First-principles data

RbSr₂AsI₂ in P6̄m2 by GGA-PBEsol → bulk modulus 23 GPa
WTi3N4 in P-3m1 by PET-OMAD-S (machine-learned potential) → bulk modulus 284 GPa
ordered ZnSe₀.₄Te₀.₆ in I4̄m2 by Stillinger-Weber (force field) → bulk modulus 70 GPa
YbMg₂Sb₂ in P3̄m1 by r²SCAN → bulk modulus 46 GPa
InAl2BAs4 in P3m1 by PET-OMat-S (machine-learned potential) → bulk modulus 67 GPa
B2 CoAl by GGA-PBEsol → bulk modulus 194 GPa [observed: bulk modulus = 162 GPa]
PbZnSSe in P4/mmm by MACE-MPA-0 (machine-learned potential) → bulk modulus 57 GPa
ZrTiVSi3 in Amm2 by PET-OMat-S (machine-learned potential) → bulk modulus 130 GPa
YInGaP₃ in C2/m by PET-OMat-S (machine-learned potential) → bulk modulus 74 GPa
ordered CdGe₀.₅Si₀.₅O₃ in R3 by SevenNet-0 (machine-learned potential) → bulk modulus 152 GPa
rock-salt LaTe in Fm-3m by r²SCAN → bulk modulus 59 GPa [observed: bulk modulus = 60.6 GPa]
cubic BaSnO₃ by GGA-PBEsol → bulk modulus 123 GPa [observed: bulk modulus = 145.87 GPa (ceramic, 298 K, 95% dense, derived from measured E and G)]